Computed values

1T-HfTe2 was studied in LDA, where its cell volume per atom equals 27.7 Å3/atom. Within revPBE+D3, Heusler Rh2CuSn [Fm-3m] is found to have a cell volume per atom of 14.2 Å3/atom. When it is measured, the volume is 14.51 Å³/atom (diffraction). C15 HoPt2 was studied in B3LYP, where its cell volume per atom equals 19.1 Å3/atom. When it is measured, the volume is 18.23 Å³/atom (diffraction). Within PBEsol, Na7Co2O6 [C2/c] is found to have a cell volume per atom of 14.1 Å3/atom. In the lab, it shows a volume of 14.47 Å³/atom (diffraction). Within PBE+D3, A7 Sb is found to have a cell volume per atom of 29.7 Å3/atom. Measurements on it find a volume of 29.99 Å³/atom (78 K, diffraction). Within vdW-DF3-opt2, CsCl-type TlBr [Pm-3m] is found to have a cell volume per atom of 31.0 Å3/atom. When it is measured, the volume is 31.52 Å³/atom (diffraction). Within BEEF-vdW, Cu2MgSiS4 [Pmn2_1] is found to have a cell volume per atom of 19.4 Å3/atom. When it is measured, the volume is 18.83 Å³/atom (293 K, diffraction). K2CuGa3Se6 [C2/c] was studied in rev-vdW-DF2, where its cell volume per atom equals 26.4 Å3/atom. Experimentally, it has a volume of 26.18 Å³/atom (293 K, diffraction).